Simulation summary

* Hf$_3$NbSe$_8$ (No. 187): rev-vdW-DF2 calculated energy gap 0.00 eV
* Fe$_2$Pt (No. 227), all spins aligned parallel: GGA-PBEsol calculated energy gap 0.00 eV
* Cd$_3$Zn$_3$S$_2$Se$_4$ (No. 6): HSE calculated energy gap 1.76 eV
* CsBe$_4$Sb$_3$ (No. 123), in the CsBe$_4$As$_3$ lattice: HSE calculated energy gap 0.00 eV
* Sr$_2$ZnO$_2$Cl$_2$ (No. 12): GGA-PBEsol calculated energy gap 3.81 eV; vs lab value: Sr2ZnO2Cl2 (I4/mmm): band gap = 3.66 eV (powder, 295 K, diffuse reflectance)
* Na2H4InO4I (P4/nmm): GW (G0W0 from r2SCAN) calculated energy gap 5.73 eV
* Ti$_3$TaC$_3$ (No. 63), (010) biaxial strain, ε = +0.8%: r²SCAN calculated energy gap 0.00 eV
* Pd$_3$Cd (No. 221): r2SCAN-L calculated energy gap 0.00 eV
* CuSn$_2$As$_3$ (No. 9), strained +1.5% in shear between [100] and [010]: SOGGA11 calculated energy gap 0.00 eV
* Ag2CdSiS2Se2 (C2), -0.8% uniaxial strain along [010]: B3LYP calculated energy gap 2.04 eV
* ordered Hf$_{0.25}$Zr$_{0.5}$Ti$_{0.25}$O$_2$ (No. 21): WC calculated energy gap 3.04 eV
* scandium sesquisulfide (No. 70), at p = 1.5 GPa: DD-r2SCANH calculated energy gap 2.14 eV; vs lab value: Sc2S3 (Fddd) at ambient pressure: band gap = 2.8 eV
* Co9ZnGa2 (P4/mmm), -4.5% biaxial strain in the (001) plane: LDA calculated energy gap 0.00 eV
* WFe$_2$Pt (No. 119): HSE calculated energy gap 0.00 eV
* ordered Al$_{0.5}$Ga$_{0.5}$N (No. 156), uniaxial strain ε = +2.4% along [0001]: HSE06@PBE calculated energy gap 3.96 eV
* BaIrRhO$_6$ (No. 163): r²SCAN calculated energy gap 0.00 eV
* NiCu$_3$Al (No. 107), at p = 7.5 GPa: HSE calculated energy gap 0.00 eV
* Ti$_4$Ru$_5$Al (No. 123), uniaxial strain ε = +2.4% along [100]: GGA-PBEsol calculated energy gap 0.00 eV
* LuCuO$_3$ (No. 57): TASK calculated energy gap 1.04 eV
* V$_3$Te$_4$ (No. 148): HISS (remark: doubtful) calculated energy gap 0.55 eV
* Hg3Sn2Se5 (I4/mmm), on the lattice of Pb3Sn2Se5: HSE calculated energy gap 0.00 eV
* PtAg (No. 166), at p = 2.5 GPa: OFR2 calculated energy gap 0.00 eV
* HfTi$_2$PdNi$_3$P$_4$ (No. 6), (001) biaxial strain, ε = -2%: MGGAC calculated energy gap 0.00 eV
* ordered In$_{0.8}$Ga$_{0.2}$P$_{0.8}$As$_{0.2}$ (No. 119): sX-LDA calculated energy gap 0.86 eV